Calculated properties

Crystal & Space group & Functional & Result & experiment \\
\hline
Ag$_{2}$HgSe$_{2}$ & P$\bar{3}$m1 & r²SCAN+rVV10 & magnetic moment 0.00 μB per atom & - \\
ordered Mg$_{0.5}$Zn$_{0.5}$Ag & Fm$\bar{3}$m & r2SCAN meta-GGA & volume 16.6 Å³ per atom & volume 16.78 Å³/atom (diffraction) \\
KCaCo$_{2}$N$_{2}$ & P$\bar{4}$m2 & r2SCAN meta-GGA & density 3.70 g/cm³; energy above competing phases 79 meV/atom; cohesive energy 3.99 eV/atom; states at Fermi level 0.39 per eV per atom & - \\
La$_{3}$HgN & Pm$\bar{3}$m & r2SCAN meta-GGA & bulk modulus 70 GPa & - \\
Rb$_{2}$Be$_{2}$Si$_{2}$O$_{7}$ & Pnn2 & r2SCAN meta-GGA & volume 14.7 Å³ per atom & - \\
La$_{2}$CdSe$_{4}$ & I$\bar{4}$2d & HSE06 hybrid DFT & theoretical least direct gap 1.94 eV & - \\
NiInGaS$_{4}$ & P3m1 & r2SCAN meta-GGA & formation energy -0.68 eV per atom & - \\
CuNI & C2/m & r2SCAN meta-GGA & magnetic moment 0.00 μB per atom & - \\
CaI2 & Pnnm & HSE06 hybrid DFT & theoretical least direct gap 4.54 eV & - \\
SrMn$_{2}$O$_{4}$ & P2$_{1}$/m & r²SCAN+rVV10 & formation energy -2.44 eV per atom & - \\
K2NiF4-type Rb$_{2}$MgF$_{4}$ & I4/mmm & HSE06 hybrid DFT & theoretical least direct gap 8.59 eV; density 3.89 g/cm³; energy above competing phases -18 meV/atom & - \\
K3BP2 & P42/mnm & GGA-PBE & formation energy -0.33 eV per atom & - \\
NH$_{4}$PBr$_{4}$ & C2/m & r²SCAN+D4 & density 2.90 g/cm³ & - \\
Nb$_{5}$GaSn$_{2}$ & I4/mcm & r2SCAN meta-GGA & volume 18.4 Å³ per atom & volume 18.13 Å³/atom (diffraction) \\
MnSe & P$\bar{4}$3m & r2SCAN meta-GGA & volume 26.1 Å³ per atom & MnSe (P63mc): volume 24.70 Å³/atom (diffraction) \\
ScNi$_{2}$Be$_{3}$ & P6/mmm & r2SCAN meta-GGA & theoretical band gap 0.00 eV & - \\